Calculated properties

cesium rubidium silver arsenide (CsRbAgAs) [P2₁/m]
functional: HSE06
calculated Eg (direct): 1.69 eV
bandgap calculated with spin–orbit coupling (SOC): 1.68 eV

Cu₃Ga₂O₁₈Se₆ [P2₁/c]
functional: HSE06
calculated Eg (direct): 3.39 eV

cadmium beryllium sulfide (CdBeS₂) [I4̄2d]
functional: HSE06
calculated Eg (direct): 3.53 eV
bandgap calculated with spin–orbit coupling (SOC): 3.52 eV

B₂MoO₆ [Ibam]
functional: HSE06
calculated Eg (direct): 3.97 eV
bandgap calculated with spin–orbit coupling (SOC): 3.96 eV

ReO3-type O₃U
functional: HSE06
calculated Eg (direct): 3.60 eV
bandgap calculated with spin–orbit coupling (SOC): 2.39 eV
calculated min. direct gap (incl. SOC): 3.09 eV
measured: band gap 2.17 eV (experimental value quoted from Idriss); O3U (P21): band gap 2.17 eV (experimental value quoted from Idriss)

Cs2La2Ti3O10 [Fmm2]
functional: HSE06
calculated Eg (direct): 3.80 eV
bandgap calculated with spin–orbit coupling (SOC): 3.54 eV

magnesium manganese plutonium oxide (Mg₂MnPuO₆) [R3]
functional: HSE06
calculated Eg (direct): 2.61 eV

CoK₂O₆Se₂ [C2/m]
functional: HSE06
calculated Eg (direct): 4.86 eV